Crystal & Symmetry & System & Method & Remark & Result & experiment \\
\hline
SrCaGaSi & Amm2 & W substituting for Ca, 1 in 7 & r²SCAN+SOC & doubtful: it includes the strain energy of another functional's geometry & ΔE$_{sub}$ 4.32 eV & - \\
Ti$_{3}$WRu$_{4}$(11$\bar{2}$0) & R$\bar{3}$m, #166 & 8.6 Å film & HSE12s & - & calculated band-gap energy 0.00 eV & - \\
Ga$_{5}$P$_{2}$Sb$_{3}$(11$\bar{2}$0) & R3m, #160 & 4.1 Å film & r2SCAN & - & E$_{vac}$ − E$_{CBM}$ 3.75 eV & - \\
D019 Fe$_{3}$Ge & P6$_{3}$/mmc, #194 & - & r²SCAN-L & - & DOS within ~0.4 eV of E$_{F}$ 0.630 states/eV per atom; spin polarization around the Fermi energy -18.23 %; maximum site-projected spin moment 2.345 μB & ordered moment 2 μB (hexagonal kagome, Mn3Sn type, for Fe) \\
thallium monochloride(001) & Fm$\bar{3}$m, #225 & 19.0 Å film & TASK & - & E$_{vac}$ − E$_{CBM}$ 1.04 eV & - \\
Ni$_{2}$CuAl$_{4}$(11$\bar{2}$0) & R3m, #160 & 4.1 Å film & vdW-DF2 & doubtful: the k-mesh, or the interpolation on it, may be too coarse & DOS within ~0.2 eV of E$_{F}$ 0.601 states/eV per atom & - \\
magnesium methanide & P$\bar{3}$m1, #164 & - & PBEsol & - & formation energy 0.51 eV atom⁻¹ & - \\
YPd$_{3}$Au$_{4}$(100) & Immm, #71 & 9.9 Å film & r2SCAN & - & mean nearest-neighbor separation 2.821 Å; distance between the top and bottom atomic planes of the slab 8.074 Å; shortest interatomic distance d$_{min}$ 2.774 Å & - \\
Ca$_{2}$BiSbO$_{6}$ & R3, #146 & neutral calcium-on-antimony antisite, 40-atom cell, from the pure elements & r2SCAN & doubtful & formation enthalpy 0.25 eV & - \\
K$_{3}$RbNa$_{2}$Ir$_{2}$Br$_{12}$ & Cm, #8 & - & PET-MAD-S 1.6 (machine-learned potential) & - & V/N 32.6 Å³/atom & - \\
W$_{3}$ReSSe$_{7}$ & P1, #1 & substitutional molybdenum impurity at the tungsten site (next to 2 S and 4 Se), 1 in 6 & GFN1-xTB (tight binding) & doubtful: it relaxed to a cell whose proportions differ from the given one's by over 8% & DOS within ~0.4 eV of E$_{F}$ 0.214 states/eV per atom & - \\
TaMoB(001) & Cmcm, #63 & 4.7 Å film & HSE06 & - & vacuum work function 4.01 eV & - \\